compound	symmetry	system	theory	remark	result	measured
CaWO4	I41/a	+1.5% uniaxial strain along [001]	SevenNet-l3i5 (machine-learned potential)	without LO-TO splitting	top zone-centre optical mode 852 cm^-1	unstrained CaWO4 (I41/a): highest zone-centre phonon = 910 cm⁻¹ (spontaneous Raman)
MgZn₂Se₂Te	No. 44	-	DFT-HSE06	-	mean atomic volume 26.2 Å³ per atom	-
Pt₄Ag	No. 166	-	DFT-HSE06	-	theoretical electronic band gap 0.00 eV	-
CaAuLi	Imm2	at 6 GPa	r2SCAN+SOC	-	density of states within about 0.2 eV of the Fermi energy 0.435 states/eV per atom	-
zinc-blende boron nitride	-	-1% uniaxial strain along [001]	DFT (LDA)	-	direction-averaged optical dielectric constant 4.524; mean long-wavelength refractive index 2.127; n_e − n_o -0.013	unstrained BN (F-43m): electronic permittivity = 4.5; unstrained BN (hexagonal layered (hBN), P63/mmc): size of the birefringence = 0.9 (single crystal, at 250 nm, optically negative, imaging spectroscopic ellipsometry); unstrained BN (zincblende, F-43m): refractive index = 2.117 (visible range)
AuGaTe₂	No. 122	-	AM05	-	bulk modulus B 53 GPa	-
Ta2AlC MAX phase	P63/mmc	-2% biaxial strain in the (11-20) plane	PET-MAD-S 1.6 (machine-learned potential)	-	strain energy 10.37 meV per atom; average in-plane stress (tensile positive) -6.112 GPa	-
LuInSi₂O₇	No. 5	-	DFT-PBEsol	-	bulk modulus B 154 GPa	-
K₂CdZnF₆	No. 225	-	DFT-r2SCAN	without LO-TO splitting	top zone-centre optical mode 534 cm^-1	-
CaPbF6	Fm-3m	at 6 GPa	DFT-HSE06	-	theoretical minimum direct energy gap 6.516 eV	-
NiZrO3	R-3	+1.5% biaxial strain in the (10-10) plane	TASK	-	max. atomic spin moment m_s 1.710 Bohr magnetons	-
KNa2Au3SbAs	R3m	-	PET-OMat-S+D3(BJ) (machine-learned potential)	-	mean atomic volume 24.2 Å³ per atom	-